With a hybrid's calculation of manganese's light (HSE06 ΔSCF on r2SCAN+U's structure, scaled to measurement), we obtain for CaF6Mg2 (Pnma) an energy of Mn²⁺'s emission of 2.52 eV.
Calculations on Ba2Zn2ClF7 (P21/m) with a hybrid's calculation of manganese's light (HSE06 ΔSCF on r2SCAN+U's structure, scaled to measurement) yield an energy of Mn²⁺'s emission of 1.97 eV.
Calculations on CaCl4Mg (P2/m) with a hybrid's calculation of manganese's light (HSE06 ΔSCF on r2SCAN+U's structure, scaled to measurement) yield an energy of Mn²⁺'s emission of 1.99 eV.
Calculations on calcium hydrogen phosphate (P-1) with a hybrid's calculation of manganese's light (HSE06 ΔSCF on r2SCAN+U's structure, scaled to measurement) yield an energy of Mn²⁺'s emission of 1.79 eV.
With a hybrid's calculation of manganese's light (HSE06 ΔSCF on r2SCAN+U's structure, scaled to measurement), we obtain for CaO2Zn (R-3m) an energy of Mn²⁺'s emission of 1.67 eV.
Calculations on carlfriesite (CaO8Te3) with a hybrid's calculation of manganese's light (HSE06 ΔSCF on r2SCAN+U's structure, scaled to measurement) yield an energy of Mn²⁺'s emission of 2.22 eV.
Calculations on Cl4Li2Mg (Imma) with a hybrid's calculation of manganese's light (HSE06 ΔSCF on r2SCAN+U's structure, scaled to measurement) yield an energy of Mn²⁺'s emission of 1.97 eV.
With a hybrid's calculation of manganese's light (HSE06 ΔSCF on r2SCAN+U's structure, scaled to measurement), we obtain for grossular garnet Al2Ca3O12Si3 an energy of Mn²⁺'s emission of 2.15 eV.